1. FeB-type LaSi (Pnma): PBEsol cell volume per atom 24.8 Å3/atom; vs observed: volume = 25.16 Å³/atom (diffraction)
2. Pt<sub>2</sub>Si<sub>3</sub> (P6<sub>3</sub>/mmc): PET-OMAD-S (machine-learned potential) cell volume per atom 15.8 Å3/atom
3. Mg3Cd3Te5Se (Cm): PET-OMat-S (machine-learned potential) cell volume per atom 34.2 Å3/atom
4. gahnite (ZnAl<sub>2</sub>O<sub>4</sub>): MACE-MPA-0+D3(BJ) (machine-learned potential) cell volume per atom 9.6 Å3/atom; vs observed: volume = 9.44 Å³/atom (diffraction)
5. theta-Al2O3 (C2/m): LDA cell volume per atom 9.2 Å3/atom; vs observed: volume = 9.37 Å³/atom (diffraction)
6. BNbO<sub>4</sub> (I4<sub>1</sub>/amd): r²SCAN cell volume per atom 9.1 Å3/atom; vs observed: volume = 8.81 Å³/atom (diffraction)
7. MgGeAs<sub>2</sub> (I-42d): r2SCAN+rVV10 cell volume per atom 24.5 Å3/atom
8. Zn5SeTe4 (R3m): PBEsol cell volume per atom 26.8 Å3/atom